Simulation summary

## ordered Mg0.25Hg0.75S [Amm2]
GGA-PBE results
remark: doubtful
mean atomic volume: 26 Å³/atom

## Li2Ti3NbO8 [R-3m]
GGA-PBE results
density of states within about 0.4 eV of the Fermi energy: 0.426 states/eV per atom

## TiW [Pmmn]
GGA-PBEsol results
theoretical band-gap energy: 0.0 eV

## rhombohedral Sb [R-3m], -0.5% biaxial strain in the (0001) plane
GGA-PBEsol results
remark: doubtful
density of states within about 0.2 eV of the Fermi energy: 0.082 states/eV per atom

## ordered Sn1.5Ge1.5N4 [R3]
PET-OMat-S (machine-learned potential) results
mean atomic volume: 14 Å³/atom

## ordered Ge0.5Si2.5N4 [R-3m]
GGA-PBE results
shear modulus (VRH average): 231.5 GPa
VRH-averaged elastic modulus E: 544.3 GPa
elastic tensor component C11: 630.2 GPa
elastic tensor component C12: 125.5 GPa
elastic tensor component C13: 80.11 GPa

## AuBi2Sb2 [Aea2]
PBEsol+D3(BJ) results
density of states within about 0.2 eV of the Fermi energy: 0.421 states/eV per atom

## rock-salt ZrN [Fm-3m]
GGA-PBE results
bulk modulus: 250 GPa
measured: bulk modulus = 248 GPa

## C [R-3]
GGA-PBEsol results
mean atomic volume: 6 Å³/atom
measured: C (Fd-3m): volume = 5.67 Å³/atom (293 K, diffraction)

## AuCuSn2 [P3m1]
SCAN results
density of states within about 0.4 eV of the Fermi energy: 0.316 states/eV per atom

## diamond-cubic Ge [Fd-3m]
GGA-PBEsol results
remark: without LO-TO splitting
highest-frequency Γ mode without LO–TO splitting: 288 cm^-1
measured: highest zone-centre phonon = 300 cm⁻¹ (at room temperature, by Raman spectroscopy, on intrinsic Ge)

## ordered Ge0.25Si0.75 [P-4m2], (001) plane strained biaxially by -4.5%, remaining dimensions unchanged
GGA-PBEsol results
mean NN distance: 2.300 angstrom
smallest first-neighbour distance of silicon: 2.291 angstrom
longest Si–neighbour distance in the first coordination sphere: 2.328 angstrom